Cd2Mg6S5Se3 (P3m1), -1.5% biaxial strain in the (0001) plane by mBJ → directional harmonic mean hole mass ⟨1/m_h*⟩⁻¹ 0.602 m₀
2H-WSe2 (P63/mmc), -1.5% biaxial strain in the (0001) plane by rev-vdW-DF2 (remark: without LO-TO splitting) → highest-frequency Γ mode without LO–TO splitting 304 cm^-1; vs measured: unstrained WSe2 (P63/mmc): highest zone-centre phonon 310 cm⁻¹ (resonant Raman scattering)
ordered Sn0.25Si0.75 (#160), +4.5% isotropic strain within the (0001) plane by DFT (LDA) → atomic volume 24.7 Å^3/atom
IrMn (#123), -3% strain applied along the [110] axis by DFT-PBEsol (remark: doubtful) → net spin moment 0.47 μB/atom